Simulation summary

Calculations on Ru2GeSi (P21) with AM05 (remark: doubtful: the gap is so narrow that the bands may be crossed or inverted) yield a theoretical E$_g$ (direct) of 0.276 eV. Measurements on RuSi0.5Ge0.5 (alloy, P213) find a band gap of 0.2 eV (electrical transport). With PBEsol, we obtain for the (010) surface of ZrMoIr2Si2 (Pmc21) (7.2 Å film) a mean nearest-neighbour distance of 2.459 Å, a z$_{max}$ − z$_{min}$ of the slab's atomic positions of 5.901 Å and a minimum interatomic distance of 2.315 Å. With PET-OMat-S (machine-learned potential), we obtain for the (100) surface of In3P2Sb (I-4m2) (10.8 Å film) a surface energy σ of 0.44 J m-2. Calculations on a neutral O interstitial defect (O_i) in monoclinic GeBiSbTe4 (C2/m, #12) (relative to the pure elements, supercell of 42 atoms) with rVV10 yield a formation energy E$_f$ of -0.92 eV. Calculations on La$_2$FeAlO$_6$ (R-3, No. 148) with PBEsol yield a maximum local spin moment of 0.879 μ_B. Calculations on TlGaSeTe (Fmmm, No. 69) with GW (G0W0@PBEsol) yield a theoretical band gap E$_g$ of 0.83 eV. Calculations on the (100) surface of CaMnSi (P4/nmm) (7.9 Å film) with PBE yield an electron work function of 3.26 eV. Calculations on neutral V$_\text{S}$ in In$_2$SeS (P-3m1, No. 164) (32-atom simulation cell) with PBE0 yield a theoretical largest energy gap near the Fermi level of 1.624 eV and a theoretical occupied-unoccupied gap of 1.624 eV.